{"compound": "In₃GaTe₂Se₂", "space_group": "Pm", "method": "rVV10", "bulk elastic modulus [GPa]": 25}
{"compound": "ScAl₃N₄", "space_group": "P-43m", "method": "DFT (LDA)", "bulk elastic modulus [GPa]": 187}
{"compound": "Pd₂Pt₆In", "space_group": "Imm2", "method": "DFT-PBEsol", "bulk elastic modulus [GPa]": 243}
{"compound": "Ba₂UNiO₆", "space_group": "Fm-3m", "method": "DFT (r2SCAN)", "bulk elastic modulus [GPa]": 126}
{"compound": "V₂WSi₂", "space_group": "P4/mbm", "method": "PET-OMAD-S (machine-learned potential)", "bulk elastic modulus [GPa]": 209}
{"compound": "MgYScAl", "space_group": "F-43m", "method": "PET-OMAD-S (machine-learned potential)", "bulk elastic modulus [GPa]": 55}
{"compound": "SnGeSSe₃", "space_group": "P3m1", "method": "rVV10", "remark": "doubtful: it relaxed to a cell whose proportions differ from the given one's by over 8%", "bulk elastic modulus [GPa]": 36}
{"compound": "In₃CuAl₃Ge₂", "space_group": "P-62m", "method": "PBEsol+D3(BJ)", "bulk elastic modulus [GPa]": 79}
{"compound": "BaSr5Ti4O14", "space_group": "Cmmm", "method": "rigid-ion Morse (force field)", "bulk elastic modulus [GPa]": 133}
{"compound": "TaCo₄Al₃", "space_group": "I4/mmm", "method": "PET-OMat-S (machine-learned potential)", "bulk elastic modulus [GPa]": 178}
{"compound": "SrAu₄CuGa₂", "space_group": "R-3m", "method": "PET-OMat-S (machine-learned potential)", "bulk elastic modulus [GPa]": 65}
{"compound": "Ca2ZnNBi", "space_group": "P21/m", "method": "DFT (r2SCAN)", "bulk elastic modulus [GPa]": 52}
{"compound": "Ba3AlO", "space_group": "Pm-3m", "method": "MACE-MPA-0 (machine-learned potential)", "bulk elastic modulus [GPa]": 32}
{"compound": "La2Cu5Au", "space_group": "Amm2", "method": "DFT (r2SCAN)", "bulk elastic modulus [GPa]": 78}
{"compound": "silver zinc phosphate", "space_group": "I-4", "method": "SevenNet-0 (machine-learned potential)", "bulk elastic modulus [GPa]": 69}
{"compound": "CeU3B3C5", "space_group": "Pmm2", "method": "SevenNet-0 (machine-learned potential)", "bulk elastic modulus [GPa]": 168}
{"compound": "Au₂SnSb", "space_group": "R-3m", "method": "DFT-PBEsol", "bulk elastic modulus [GPa]": 91}
{"compound": "Sr₈Bi₃SbO₂", "space_group": "Amm2", "method": "MACE-MPA-0 (machine-learned potential)", "bulk elastic modulus [GPa]": 40}
{"compound": "Ba₂AgO₂F", "space_group": "R-3m", "method": "DFT (r2SCAN)", "bulk elastic modulus [GPa]": 50}
{"compound": "K2Mg2CuAgSe4", "space_group": "P-1", "method": "PET-OMat-S (machine-learned potential)", "bulk elastic modulus [GPa]": 18}
{"compound": "Nb₆VPt", "space_group": "I4/mmm", "method": "PET-OMAD-S (machine-learned potential)", "bulk elastic modulus [GPa]": 171}
{"compound": "Sr2Pd2Ga", "space_group": "Immm", "method": "MACE-MPA-0 (machine-learned potential)", "bulk elastic modulus [GPa]": 47}
{"compound": "In₃P₂As", "space_group": "Pm", "method": "DFT-PBEsol", "bulk elastic modulus [GPa]": 63}
{"compound": "Ag₂SeS₃", "space_group": "Cc", "method": "PET-MAD-S 1.6 (machine-learned potential)", "bulk elastic modulus [GPa]": 31}
{"compound": "Mg₂Cd₃S₄Te", "space_group": "I-4m2", "method": "DFT-PBEsol", "bulk elastic modulus [GPa]": 54}
{"compound": "MgLa₂Zn", "space_group": "Fm-3m", "method": "PET-MAD-S 1.6 (machine-learned potential)", "bulk elastic modulus [GPa]": 35}
{"compound": "Ti₂PdSiGe", "space_group": "Pmc2₁", "method": "PET-OMAD-S (machine-learned potential)", "bulk elastic modulus [GPa]": 144}
{"compound": "TiPtO4", "space_group": "I41md", "method": "MACE-MPA-0+D3(BJ) (machine-learned potential)", "bulk elastic modulus [GPa]": 221}
{"compound": "Sc₄C₃", "space_group": "I-43d", "lab value": "bulk modulus 157 GPa", "method": "PET-OMat-S (machine-learned potential)", "bulk elastic modulus [GPa]": 110}
{"compound": "Pd8In", "space_group": "I4/mmm", "method": "DFT (r2SCAN)", "bulk elastic modulus [GPa]": 175}
{"compound": "InAl₂B", "space_group": "C2/m", "method": "DFT-PBEsol", "bulk elastic modulus [GPa]": 58}
{"compound": "La₂BiSbO₈", "space_group": "C2", "method": "SevenNet-0+D3(BJ) (machine-learned potential)", "bulk elastic modulus [GPa]": 118}